Computed values

A Bi_Sn center in Ag2S4SnTi (space group Pmn2_1, no. 31) (1 of 4 replaced) was studied in HSE06 hybrid DFT, where its computed widest gap near the Fermi level equals 1.077 eV and its computed gap between filled and empty levels equals 0.000 eV.

An Al_Sc center (site 2 of 2) in LaO12Sc4Y3 (space group Pm, no. 6) (1 of 8 replaced) was studied in DD-r2SCANH, where its computed widest gap near the Fermi level equals 7.057 eV and its computed gap between filled and empty levels equals 7.057 eV.

Within r2SCAN meta-GGA, a (010)-oriented surface of O5Sc2Sr2 (space group C2/m, no. 12) (8.2-Å-thick slab) is found to have an electron affinity of 1.0 eV.

A film with its surfaces parallel to the (10-10) planes of Cd3MgS6Zn2 (t_film ≈ 12 Å, surface ∥ parent {11-20}_hex, Te replacing the outermost S) was studied in DFT (PBEsol), where its ionization potential equals 5.9 eV.

Within MACE-MPA-0 (machine-learned potential), a neutral Ga_Al center in AlBa2Ga (space group R3m, no. 160) (pure-element reservoirs, 28-atom supercell) is found to have a formation energy of -0.4 eV.

A Ca_Na center in AgF4Na (space group Fmmm, no. 69) (1 of 4 replaced) was studied in r2SCAN meta-GGA, where its largest spin moment on one atom equals 0.146 μB.

Within MACE-MPA-0 (machine-learned potential), ruthenium oxide (space group C2/m, no. 12) is found to have a volume of 12 Å³/atom. Measurements on RuO2 (P42/mnm) find a volume of 10.45 Å³/atom (diffraction).

Within r2SCAN+rVV10, a Zn_Sn center in atokite (Pd3Sn) (1 of 8 replaced) (remark: doubtful) is found to have a substitution energy of 0.9 eV.